ordered Ga0.5Al0.5N [R-3m, no. 166] was studied in GW (G0W0 from PBE), where its calculated smallest valence-to-conduction band gap at the same k-point equals 4.184 eV.

Within HSEsol, AlBN2 [P3m1] (-3% uniaxial strain along [11-20]) is found to have a calculated smallest valence-to-conduction band gap at the same k-point of 6.309 eV.

Within PBE0@PBE, ordered MoS0.25Se1.25Te0.5 [P3m1, no. 156] (+1.6% isotropic strain within the (0001) plane) is found to have a calculated smallest valence-to-conduction band gap at the same k-point of 2.100 eV.

ordered In0.2Ga0.8P [R3m, no. 160] was studied in LDA, where its calculated smallest valence-to-conduction band gap at the same k-point equals 0.825 eV.

Within PBEsol, ordered BaZr0.5Ti0.5O3 [Fm-3m, no. 225] (+3% [001] uniaxial strain, lateral dimensions fixed) is found to have a calculated smallest valence-to-conduction band gap at the same k-point of 2.297 eV.

calcium zirconium oxide [P4mm, no. 99] (at the lattice parameters of PbZrO3) was studied in PBE, where its calculated smallest valence-to-conduction band gap at the same k-point equals 3.583 eV.

In the lab, GeS (Pnma) shows a smallest direct gap of 1.59 eV (single crystal, 295 K, photoreflectance). orthorhombic GeS [Pnma] was studied in HSE06, where its calculated smallest valence-to-conduction band gap at the same k-point equals 1.749 eV.

Within r2SCAN, ordered Cd0.5Zn0.5Se0.5Te0.5 [P3m1, no. 156] is found to have a calculated smallest valence-to-conduction band gap at the same k-point of 0.353 eV.

Experiment gives unstrained GeS0.5Se0.5 (alloy, Pnma) a smallest direct gap of 1.38 eV (polarised absorption and photoreflectance). ordered GeS0.5Se0.5 [P2_1/m, no. 11] (+2.4% isotropic strain within the (001) plane) was studied in HSE06@PBE, where its calculated smallest valence-to-conduction band gap at the same k-point equals 1.726 eV.

Experiment gives InSe (P63/mmc) a band gap of 1.34 eV (single crystal, 17 K, optical absorption edge). beta-indium monoselenide [P6_3/mmc, no. 194] was studied in HSE06, where its calculated smallest valence-to-conduction band gap at the same k-point equals 1.015 eV.

Within WC, SrCa2Zr2Nb2O12 [R-3m] is found to have a calculated smallest valence-to-conduction band gap at the same k-point of 2.264 eV.

Within PBE0@PBE, Mg3SSe2 [P3m1, no. 156] (-0.5% axial strain in the [11-20] direction) is found to have a calculated smallest valence-to-conduction band gap at the same k-point of 4.193 eV.